{"compound": "W", "space_group": "Im-3m", "system": "(110) surface, 13.4 Å film", "measured": "W (Im-3m): mean surface energy 2.8 J/m² (solid-vapor surface)", "method": "EAM (force field)", "surface energy [J/m²]": 2.31}
{"compound": "MgPb3O4", "space_group": "P4mm", "system": "Sb dopant on a Pb site (site 3 of 3), substitution level 1/12", "method": "LDA", "remark": "doubtful: it includes the strain energy of another functional's geometry", "substitution energy [eV]": 0.51}
{"compound": "InAlGa2O6", "space_group": "R3", "method": "HSE06", "remark": "doubtful: it includes the strain energy of another functional's geometry", "energy of mixing from InAl3O6 and InGa3O6 in the R3 structure [meV/atom]": 1.788}
{"compound": "Hf2ZrTiO8", "space_group": "I-42m", "system": "La dopant on a Zr site, substitution level 1/4", "method": "PBE", "lattice constant a [Å]": 5.085, "lattice constant c [Å]": 10.72, "mean distance from the doped site to its 8 nearest neighbours [Å]": 2.437, "change in volume per atom [%]": 3.055}
{"compound": "HfSeTe", "space_group": "P-6m2", "system": "W dopant on a Hf site (next to 6 Se), substitution level 1/8", "method": "rev-vdW-DF2", "density of states within about 0.4 eV of the Fermi level [states/eV per atom]": 0.594}
{"compound": "Cs2Li2Br3Cl", "space_group": "P4mm", "method": "r2SCAN", "shear modulus (Hill average) [GPa]": 7.12, "Young's modulus (Hill average) [GPa]": 18.75, "highest zone-centre vibration of the computed cell [cm⁻¹]": 379.4, "energy of mixing from CsLiBr2 and CsLiCl2 in the P4/nmm structure [meV/atom]": 8.477, "Poisson's ratio (Hill average)": 0.316}
{"compound": "MoTe2 (molybdenum ditelluride)", "system": "neutral Te vacancy defect in a sheet, tellurium-rich, 36 atoms/cell", "method": "PBEsol", "remark": "doubtful: it includes the strain energy of another functional's geometry", "formation energy [eV]": 2.78}
{"compound": "KLaTi2O6", "space_group": "Cm", "method": "PBE", "computed widest gap near the Fermi level [eV]": 2.112, "computed gap between filled and empty levels [eV]": 2.112}
{"compound": "GeCrTe3", "space_group": "R-3", "system": "2D sheet, 1-layer-thick film", "method": "r2SCAN+D3(BJ)", "largest spin moment on one atom [μB]": 3.318}
{"compound": "KBiS2", "space_group": "R-3m", "system": "(10-10) surface, 10.8 Å film", "method": "r2SCAN", "mean distance to the nearest neighbour [Å]": 2.719, "distance between the film's outermost nuclei [Å]": 9.545, "shortest distance between two atoms [Å]": 2.450}
{"compound": "Sn2Ge2S7Se", "space_group": "P3m1", "method": "PBE+D3(BJ)", "formation energy [eV per atom]": -0.40}
{"compound": "CdZnS2(11-20) surface", "space_group": "R3m", "system": "9.8 Å thick film", "method": "HSE06", "computed band gap [eV]": 3.07}
{"compound": "fcc aluminum", "measured": "plasma energy 14.76 eV (Drude fit to measurements, epsilon infinity taken as 1), product of resistivity and mean free path 7.6 10⁻¹⁶ Ω m² (single crystal, by Fuchs' model, residual resistivity against thickness)", "method": "WC", "density of states within about 0.4 eV of the Fermi level [states/eV per atom]": 0.422, "Drude plasma energy (mean over directions) [eV]": 12.42, "resistivity times mean free path, ρλ (mean over directions) [10⁻¹⁶ Ω m²]": 5.073}
{"compound": "MnAs2O6", "space_group": "P-31m", "measured": "a = 4.796, c = 4.692 Å (neutron powder diffraction)", "method": "PBE", "lattice constant a [Å]": 4.906, "lattice constant c [Å]": 4.742}
{"compound": "MgZnO2", "space_group": "R-3m", "system": "F dopant on an O site, substitution level 1/14", "method": "PBE", "lattice constant a [Å]": 3.070, "lattice constant c [Å]": 15.00, "mean distance from the doped site to its 6 nearest neighbours [Å]": 2.291, "change in volume per atom [%]": 3.106}
{"compound": "beta-copper(I) tetraiodomercurate(II)", "space_group": "I-42m", "measured": "volume 32.45 Å³/atom (diffraction)", "method": "PBEsol", "volume [Å³ per atom]": 32.5}
{"compound": "L12 Ni3Fe(111) surface", "system": "8.2 Å thick film", "method": "vdW-DF-cx", "net magnetic moment [μB per atom]": 1.21}
{"compound": "CdI2-type platinum diselenide", "system": "2D sheet, 3 layers thick", "method": "PBE+D3(BJ)", "remark": "doubtful", "density of states within about 0.2 eV of the Fermi level [states/eV per atom]": 0.168}
{"compound": "SrCaZr2Al8", "space_group": "R3m", "system": "Nb dopant on a Zr site (next to 12 Al, 1 Ca and 3 Zr), substitution level 1/8", "method": "r2SCAN", "substitution energy [eV]": 1.00}
{"compound": "BiSb3Se2S4", "space_group": "Pm", "method": "rev-vdW-DF2", "density [g/cm³]": 5.552, "mean distance to the nearest neighbour [Å]": 2.739, "lattice constant a [Å]": 6.911, "lattice constant b [Å]": 3.986, "lattice constant c [Å]": 18.85, "β of the conventional cell [°]": 97.50}
{"compound": "TaW2MoN4", "space_group": "P-3m1", "system": "Bi dopant on a Ta site, substitution level 1/4", "method": "r2SCAN", "lattice constant a [Å]": 2.889, "lattice constant c [Å]": 11.75, "mean distance from the doped site to its 6 nearest neighbours [Å]": 2.501, "change in volume per atom [%]": 3.532}
{"compound": "Zn6Se2STe3", "space_group": "P31m", "method": "LDA", "volume [Å³ per atom]": 23.8}
{"compound": "CaSO4 (calcium sulfate)", "space_group": "F-43m", "measured": "CaSO4 (Cmcm): volume 12.76 Å³/atom (diffraction)", "method": "PBEsol", "volume [Å³ per atom]": 25.3}
{"compound": "NbTi3O8", "space_group": "Pmm2", "method": "PBE", "lattice constant a [Å]": 3.882, "lattice constant b [Å]": 6.099, "lattice constant c [Å]": 9.006}